r²SCAN+D4 gives YNiC2 [Amm2, No. 38] a lattice parameter a of 3.595 Å, a lattice parameter b of 4.477 Å and a c lattice constant of 5.968 Å. Experimentally, it has a = 3.573, b = 4.508, c = 6.035 Å (orthorhombic CeNiC2-type, Amm2 setting, powder XRD, on the paper's own axes).